Simulation summary

MACE-MPA-0 (machine-learned potential) predicts that Ti2GeSi3 (space group C2) has an atomic volume of 15 Å^3/atom.
GGA-PBE predicts that orthorhombic LaInO3 (space group Pnma) has an atomic volume of 15 Å^3/atom. Experiment gives it a volume of 13.97 Å³/atom (295 K, diffraction).
PET-OMat-S (machine-learned potential) predicts that NbIrGe (space group Pnma) has an atomic volume of 16 Å^3/atom. In the lab, it shows a volume of 15.52 Å³/atom (diffraction).
MS2 predicts that Ca₂Cd₂SbAsI₂ (space group Fmm2) has an atomic volume of 41 Å^3/atom.
GGA-PBE gives LiAlSe₂ (space group Cm) an atomic volume of 24 Å^3/atom.
r²SCAN predicts that Al₂CO (space group P6̄m2) has an atomic volume of 10 Å^3/atom.
GGA-PBEsol gives antiperovskite Co₃InN an atomic volume of 11 Å^3/atom.
PET-OMAD-S (machine-learned potential) gives LiAg₃Se₂ (space group C2/m) an atomic volume of 20 Å^3/atom.
GGA-PBEsol gives ZnHg3S4 (space group P-43m) an atomic volume of 24 Å^3/atom.
MACE-MPA-0+D3(BJ) (machine-learned potential) gives Hf₃SnSe₂S₆ (space group C2/m) an atomic volume of 23 Å^3/atom.
SevenNet-l3i5 (machine-learned potential) predicts that SnPbS₂ (space group P4/mmm) has an atomic volume of 26 Å^3/atom.
GGA-PBEsol predicts that TaNb3N4 (space group C2) has an atomic volume of 11 Å^3/atom.
GGA-PBE gives Hg₂ZnSeTe₂ (space group I4̄m2) an atomic volume of 32 Å^3/atom.
GGA-PBE gives SiO2 (space group Fd-3m) an atomic volume of 17 Å^3/atom. When it is measured, the volume is 15.04 Å³/atom (diffraction).
GGA-PBEsol gives YNbO₄ (space group P2₁) an atomic volume of 12 Å^3/atom. In the lab, YNbO4 (C2/c) shows a volume of 12.22 Å³/atom (diffraction).
MACE-MPA-0 (machine-learned potential) predicts that Mg₂SiO₄ (space group Fd3̄m) has an atomic volume of 10 Å^3/atom. In the lab, it shows a volume of 9.36 Å³/atom (diffraction).
MACE-MPA-0 (machine-learned potential) gives InCu₃O₂ (space group R3̄m) an atomic volume of 16 Å^3/atom.
CHGNet 0.3.0 (machine-learned potential) predicts that Li2PdIn (space group F-43m) has an atomic volume of 17 Å^3/atom.
Stillinger-Weber (force field) predicts that Zn2Cd2S2SeTe (space group Pm) has an atomic volume of 25 Å^3/atom.
SevenNet-0 (machine-learned potential) gives beta-GeTe an atomic volume of 27 Å^3/atom. Experimentally, it has a volume of 27.27 Å³/atom (diffraction).
rVV10 gives 1T-NbS₂ (space group P3̄m1) an atomic volume of 20 Å^3/atom.
PET-MAD-S 1.6 (machine-learned potential) gives PbTa₂SiC₂Ge₂ (space group P2) an atomic volume of 19 Å^3/atom.
GGA-PBEsol gives Sc₂AlN₃ (space group C2/m) an atomic volume of 10 Å^3/atom.
r²SCAN gives inverse perovskite Sr₃NSb an atomic volume of 28 Å^3/atom.
PET-OMat-S (machine-learned potential) gives FeGeNi₄O₈ (space group F4̄3m) (remark: not the ground state) an atomic volume of 10 Å^3/atom.
GGA-PBE predicts that K₂MgCrF₆ (space group I4/mmm) has an atomic volume of 14 Å^3/atom.
GGA-PBEsol gives TiPdGe (space group P6̄2m) an atomic volume of 15 Å^3/atom. When TiPdGe (P-62m) is measured, the volume is 15.52 Å³/atom (293 K, diffraction).
rigid-ion Morse (force field) predicts that TiO₂(B) (remark: doubtful: it relaxed to a cell whose proportions differ from the given one's by over 8%) has an atomic volume of 12 Å^3/atom. Measurements on TiO2 (P42/mnm) find a volume of 10.40 Å³/atom (diffraction).
SevenNet-0+D3(BJ) (machine-learned potential) gives BaSrTiSnO₆ (space group Pmmm) an atomic volume of 13 Å^3/atom.
GGA-PBEsol gives LaScO₃ (space group C2/m) an atomic volume of 16 Å^3/atom. Experimentally, LaScO3 (Pnma) has a volume of 13.31 Å³/atom (diffraction).
PET-OMat-S+D3(BJ) (machine-learned potential) gives rock-salt MgO an atomic volume of 9 Å^3/atom. In experiments on it, the volume is 9.35 Å³/atom (300 K, diffraction).
GGA-PBE predicts that LiSc₃ (space group Pm3̄m) has an atomic volume of 23 Å^3/atom.